Calculated properties

| Formula | Symmetry | System | Theory | Remark | Average volume per atom [Å^3/atom] | expt. |
|---|---|---|---|---|---|---|
| FeCo2Ga4 | I4/mmm | - | DFT-PBEsol | - | 12.8 | - |
| FePtCo14 | Amm2 | - | DFT-r2SCAN | - | 11.2 | - |
| Y2ScGaN4 | Fmmm | - | DFT-PBEsol | - | 12.4 | - |
| Ti8AgPdZn2 | I4/mmm | +0.5% uniaxial strain along [001] | r²SCAN+D3(BJ)-ATM | - | 16.1 | - |
| PbNbF6 | Fm-3m | - | DFT-r2SCAN | - | 21.8 | - |
| BaAs2Cl8 | C2/m | - | vdW-DF-cx | - | 27.2 | - |
| Mn6NiBi2 | P-62m | - | DFT-PBEsol | not the ground state | 16.2 | - |
| C5H5NTe3 | P-1 | at 3 GPa | PET-MAD-S 1.6+D3(BJ) (machine-learned potential) | - | 12.7 | - |
| LuF3 | P6_3/mmc | - | BEEF-vdW | - | 11.8 | - |
| Pb3Cd2Te5 | R-3m | - | PET-MAD-S 1.6 (machine-learned potential) | - | 32.2 | - |
| Li2SOH2 | Pmn2_1 | - | BEEF-vdW | - | 11.5 | - |
| anatase-type SnO2 | I41/amd | - | DFT-PBEsol | - | 13.8 | SnO2 (P42/mnm): volume = 11.92 Å³/atom (diffraction) |
| Zn4BiSe2Cl | I4/mmm | - | SCAN+rVV10 | - | 20.0 | - |
| Sr2CuInO3S | P4/nmm | - | SG4 | - | 16.0 | - |
| Ga3Al2N4P | R3m | +1.2% uniaxial strain along [0001] | DFT-PBEsol | - | 12.5 | - |
| Ca4NiCo3 | Pmm2 | - | PET-OMat-S (machine-learned potential) | - | 22.3 | - |
| C6H5NO3 | P2_1/m | at 1 GPa | r²SCAN+D3(BJ) | - | 9.0 | C6H5NO3 (P21/m) at ambient pressure: volume = 9.91 Å³/atom (125 K, diffraction) |
| CoFe | C2/m | +3% biaxial strain in the (001) plane | PET-OMat-S (machine-learned potential) | - | 10.8 | unstrained CoFe (Pm-3m): volume = 11.66 Å³/atom (diffraction) |
| LaPd2Al2 | P4/nmm | +1% biaxial strain in the (001) plane | DFT-PBEsol | - | 19.3 | - |
| Ti2Pt3Ni3 | Pmmm | +0.5% uniaxial strain along [010] | DFT-PBEsol | - | 13.1 | - |
| C4Cl3CoO4Ge | R3 | at 0.5 GPa | optB88-vdW | - | 18.0 | - |
| ZrZnPbAl | Pmmm | - | DFT-r2SCAN | - | 19.6 | - |
| Ga4GeSe3 | P2/c | - | SevenNet-0 (machine-learned potential) | - | 20.6 | - |
| TaPtNi2Al4 | R3m | - | DFT-r2SCAN | - | 14.3 | - |
| Mn4FePtNi4 | P4mm | +1.6% biaxial strain in the (001) plane | HISS | - | 13.5 | - |
| Heusler NbCo2Al | Fm-3m | at 8 GPa | DFT-PBEsol | - | 12.3 | - |
| Ti6CoNi | P-6m2 | - | DFT-r2SCAN | - | 15.5 | - |
| SnPbGe2 | Pmn2_1 | - | DFT-r2SCAN | - | 30.2 | - |
| Ni2SiO4 | Fd-3m | at 5 GPa | rigid-ion Morse (force field) | - | 9.2 | Ni2SiO4 (Fd-3m) at ambient pressure: volume = 9.30 Å³/atom (293 K, diffraction) |
| HRhS2 | Pmn2_1 | -1.6% biaxial strain in the (010) plane | PET-MAD-S 1.6+D3(BJ) (machine-learned potential) | - | 15.6 | - |
| Al3BP4 | R3m | - | GFN1-xTB (tight binding) | - | 19.2 | - |
| CrSn2O6 | P4_2/mnm | -0.8% uniaxial strain along [110] | MACE-MPA-0 (machine-learned potential) | - | 11.6 | - |